{"compound": "BaBi2Nb2O9", "space_group": "I4/mmm", "observed": "band gap = 3.3 eV (powder, UV-visible absorption edge)", "method": "DD-r2SCANH with spin-orbit coupling", "calculated bandgap energy [eV]": 3.19}